DFT results

crystal & space group & system & functional & remark & result & experimental value \\
\hline
Ga3P2Sb & P3m1 & - & PBE+D3 & - & average volume per atom 23.5 Å³/atom & - \\
ZrTi₂N₃ & P-3m1, No. 164 & - & PET-OMat-S (machine-learned potential) & - & average volume per atom 10.5 Å³/atom & - \\
Heusler MnNi₂Sn & - & - & r²SCAN & - & net spin moment 1.12 μ_B/atom & saturation moment per atom 1.002 μB (low-temperature magnetization) \\
CoAg₂Al₃ & P3m1, No. 156 & - & MACE-MPA-0 (machine-learned potential) & - & average volume per atom 15.2 Å³/atom & - \\
ordered SnS₀.₅Te₀.₅ & P4/mmm, No. 123 & at 2 GPa & GGA-PBEsol & - & average volume per atom 27.8 Å³/atom & - \\
ZnCd₂F₂Br₄ & Immm, No. 71 & - & SCAN & - & calculated band-gap energy 2.40 eV & - \\
TiGe & F-43m & - & GGA-PBE & doubtful: the cell is unstable against strain in DFT & elastic stiffness coefficient c11 52.43 GPa; elastic stiffness coefficient c12 64.48 GPa; elastic stiffness coefficient c44 -10.36 GPa & - \\
ordered Hf₀.₅Zr₀.₅Se₂ & P-3m1, No. 164 & biaxial ε∥ = -1%, (0001) plane & HSE & - & calculated band-gap energy 0.67 eV & - \\
RbF & - & two-dimensional crystal & WC & - & conduction band minimum below the vacuum level 0.75 eV & - \\
TiMo3 & Cmmm & - & DFT-LDA & - & average volume per atom 15.0 Å³/atom & - \\
Cu₂ZnSnS₃Se & P1, No. 1 & P1 site ordering, fraction of unlike pairs = 42% & SevenNet-l3i5+D3(BJ) (machine-learned potential) & - & average volume per atom 20.3 Å³/atom & - \\
ordered Si₀.₅Ge₀.₅O₂ & Cmmm, No. 65 & - & GGA-PBEsol & - & ρ_calc 5.239 g/cm3; mean nearest-neighbor separation 1.815 Å; a-axis lattice constant 6.084 Å; length of lattice vector b 6.140 Å; length of lattice vector c 2.795 Å; average distance from the Si site to its 6 nearest neighbors 1.805 Å & - \\
ordered WS₁.₇₅Se₀.₂₅ & P3m1, No. 156 & under uniaxial strain of -2% in the [11-20] direction & r²SCAN & doubtful & effective mass of electrons 0.56 m0 & - \\
MnPbCl₆ & R3, No. 146 & - & rev-vdW-DF2 & - & effective mass of electrons 1.25 m0 & - \\
Sn₂Si₃CGe₄ & R3m, No. 160 & at 2 GPa & GGA-PBEsol & - & DOS within ~0.2 eV of EF 0.148 states/eV per atom & - \\
AsF5 & I4/m & +1% biaxial strain in the (001) plane & rev-vdW-DF2 & - & length of lattice vector c 3.873 Å; ρ_calc 3.441 g/cm3; longest F–X distance (X = first-shell neighbor) 1.936 Å; strain perpendicular to the (001) plane -0.066 % & - \\
CoNiGeSi & Pmc2₁, No. 26 & - & DFT-LDA & - & a-axis lattice constant 3.227 Å; length of lattice vector b 5.732 Å; length of lattice vector c 5.185 Å; ρ_calc 7.560 g/cm3; mean nearest-neighbor separation 2.262 Å; distance from nickel to the closest atom in its first coordination shell 2.293 Å & - \\
CsRbSc2Se4 & C2/m & -0.5% uniaxial strain along [001] & SevenNet-0 (machine-learned potential) & - & average volume per atom 29.2 Å³/atom & - \\
NaLaTi2O6 & P4/mmm & +2.25% shear strain between [110] and [001] & MACE-MPA-0 (machine-learned potential) & - & E(ε) − E(0) 1.632 meV atom⁻¹; tangential stress 1.937 GPa & - \\
Bi₂Te₂Se & - & two-dimensional crystal, biaxial in-plane strain ε = -0.8% & GGA-PBEsol & doubtful: the k-points may have missed a band edge, or a crossing of bands & ionisation energy 5.34 eV & - \\
SnSi₅Ge₆ & C2, No. 5 & biaxial ε∥ = +2%, (010) plane & GFN1-xTB (tight binding) & - & average volume per atom 24.2 Å³/atom & - \\
CaF2 & Fm-3m & +4.5% shear strain between [001] and [110] & GGA-PBEsol & - & effective mass of electrons 0.55 m0 & - \\
ordered AlP₀.₇₅As₀.₂₅ & R3m, No. 160 & [0001]–[11-20] shear strain: +3% & GGA-PBE & - & effective mass of electrons 0.34 m0 & - \\
Al3InO6 & Pc & - & DFT-LDA & doubtful: it includes the strain energy of another functional's geometry & heat of formation -2.89 eV/atom & - \\